Computed values

| compound | symmetry | functional | length of lattice vector a [angstrom] | b-axis lattice constant [angstrom] | lattice constant c [angstrom] | measured |
|---|---|---|---|---|---|---|
| PbCl2-type ThS<sub>2</sub> | Pnma | MS2 | 7.242 | 4.266 | 8.614 | a = 7.267, b = 4.273, c = 8.615 Å (diffraction, on the paper's own axes) |